First-principles data

Formula & Symmetry & System & Theory & Result & lab value \\
\hline
Ta2W3S10 & Cm & nanosheet, layer count 2 & rVV10 & cleaving energy 0.5 J/m^2 & - \\
Hf3TaRu4 & P4/mmm & Zr incorporated on the Hf sublattice (site 2 of 2), 1 out of 12 & r2SCAN & lattice constant a 3.212 Å; c-axis length 12.85 Å; avg. dopant–NN distance (8 neighbors) 2.806 Å; ΔV/V (per-atom volumes) 0.171 % & - \\
In3Ga2PSb4 & R3m & - & LDA & density of states within about 0.4 eV of the Fermi energy 0.111 states/eV per atom & - \\
LiC2HO2 & P-1 & (010) slab, d_slab = 14.1 Å & LDA & ionization potential 6.5 eV & - \\
1T-palladium diselenide & P-3m1 & nanosheet, 1-layer slab & BEEF-vdW & calculated energy gap 0.6 eV & PdSe2 (puckered pentagonal layered, Pbca): band gap = 0.59 eV (few layers, film, 15 layers, 300 K, optical absorption) \\
scandium aluminate perovskite & Pnma & Ru incorporated on the Al sublattice, 1 out of 8 & LAK & net μ_spin per cell 1 Bohr magnetons; max. atomic spin moment ms 0.847 Bohr magnetons & - \\
Au3Cu13 & Amm2 & Ga substituting for Au (next to 2 Au and 10 Cu), 1 in 6 & r2SCAN & lattice constant a 7.325 Å; unit-cell edge length b 7.370 Å; c-axis length 7.453 Å; avg. dopant–NN distance (12 neighbors) 2.610 Å; ΔV/V (per-atom volumes) -0.909 % & - \\
KN2O2SF5 & P21/m & Cl incorporated on the S sublattice, 1 out of 4 & evGW0@r2SCAN & calculated widest gap in the density of states around EF 4.898 eV; calculated gap between the highest occupied and lowest unoccupied levels 4.898 eV & - \\